r2SCAN+rVV10 predicts that rhombohedral strontium iodide (space group No. 166) has a volume of 45.7 Å3/atom. When SrI2 (Pbca) is measured, the volume is 41.18 Å³/atom (diffraction). HSE12 predicts that cubic Cs2KCuF6 (space group No. 225) has a volume of 18.2 Å3/atom. DFT-PBEsol predicts that BeCdO2 (space group P-4m2) (remark: without LO-TO splitting) has a highest Γ-point phonon frequency of 696 cm^-1. DFT-PBEsol predicts that monoclinic InAlBP3 (space group No. 8) (remark: without LO-TO splitting) has a highest Γ-point phonon frequency of 685 cm^-1. DFT (r2SCAN) predicts that CdS (space group R3m) (+2.25% biaxial strain in the (0001) plane) has an elastic strain energy of 7.431 meV atom⁻¹ and a mean biaxial stress (tension positive) of 2.051 GPa. DFT (r2SCAN) gives orthorhombic InGa3Al2As6 (space group No. 25) (on the lattice of InGa3Al2P6) an average nearest-neighbor distance ⟨d_NN⟩ of 2.380 Å and a ⟨d⟩ from the As site to its 4 NNs of 2.399 Å. GW (G₀W₀@r2SCAN) gives orthorhombic BaScLiSSe2 (space group No. 63) (+1% biaxial strain in the (100) plane) a computed smallest valence-to-conduction band gap at the same k-point of 2.892 eV. DFT (r2SCAN) predicts that tetragonal V2Ni3 (space group No. 139) has a volume of 11.3 Å3/atom. HSE12s+SOC predicts that monoclinic Cs2Al2P2S (space group No. 12) (+2% biaxial strain in the (001) plane, other dimensions held) has a computed smallest valence-to-conduction band gap at the same k-point of 2.755 eV, an elastic strain energy of 6.097 meV atom⁻¹ and a mean biaxial stress (tension positive) of 1.669 GPa. PET-OMAD-S (machine-learned potential) gives trigonal Sr3SSe2 (space group No. 164) a C44 of 37.70 GPa, a Voigt-Reuss-Hill Poisson ratio ν_VRH of 0.248, a speed of sound (longitudinal, polycrystalline) of 4.448 km s⁻¹, a polycrystalline transverse sound velocity of 2.575 km s⁻¹ and a Θ_D (elastic) of 278.0 K. PET-MAD-S 1.6 (machine-learned potential) predicts that rhombohedral ordered In0.8Al0.2P0.8Sb0.2 (space group No. 160) has a wavenumber of the lowest-lying optical phonon at the Brillouin zone centre (negative if imaginary) of 31.57 cm^-1, a κ_l,avg (300 K) of 11.14 W/m·K, a κ_L perpendicular to c at room temperature of 14.14 W/m·K, a lattice thermal conductivity in the c direction at room temperature of 5.134 W/m·K and an average κ_L at room temperature (isotopically pure) of 11.18 W/m·K. v2-sregTM gives tetragonal Fr2AuCl5 (space group No. 123) (on the lattice of Fr2CuCl5) a computed band-gap energy of 0.00 eV. r2SCAN+rVV10+SOC gives Ga3Al2N3Sb2 (space group R3m) an E_f of -0.42 eV per atom. hybrid DFT (HSE06) gives orthorhombic TaNb2N5 (space group No. 36) a computed band-gap energy of 1.93 eV. evGW@r2SCAN predicts that hexagonal lithium niobite (space group No. 194) (-3% uniaxial strain along [11-20]) has a computed smallest valence-to-conduction band gap at the same k-point of 2.552 eV. DFT (r2SCAN) gives tetragonal NbAg4 (space group No. 87) (-1% biaxial strain in the (001) plane) a strain perpendicular to the (001) plane of 1.453 %.